Computed values

At the revTPSS level, K in Im-3m shows an elastic stiffness coefficient c33 of 3.9 GPa.

At the GGA-PBEsol level, cubic Cu2Mg in Fd-3m shows an elastic stiffness coefficient c33 of 150 GPa, an elastic stiffness coefficient c44 of 51.5 GPa and an elastic stiffness coefficient c66 of 51.5 GPa. In experiments on it, the C44 is 42.3 GPa.

At the SCAN level, LiF in Fm-3m shows an elastic stiffness coefficient c33 of 143 GPa, an elastic stiffness coefficient c44 of 68.1 GPa and an elastic stiffness coefficient c66 of 68.1 GPa. In the lab, it shows a C44 of 63.9 GPa (298 K, ultrasonic pulse superposition).

At the vdW-DF2 level, Li in Im-3m shows an elastic stiffness coefficient c33 of 15.5 GPa.